DFT results

antiperovskite lithium oxide bromide (No. 221)
functional: r²SCAN
formation energy: -1.90 eV/atom

cubic perovskite lanthanum titanium trioxide, under 3 GPa pressure
functional: PBEsol
lattice constant a: 3.889 Å
density: 6.629 g/cm³
mean distance to the nearest neighbour: 2.105 Å
mean distance from the Ti site to its 6 nearest neighbours: 1.944 Å
measured: LaTiO3 (Pm-3m) at ambient pressure: a = 3.92 Å (diffraction)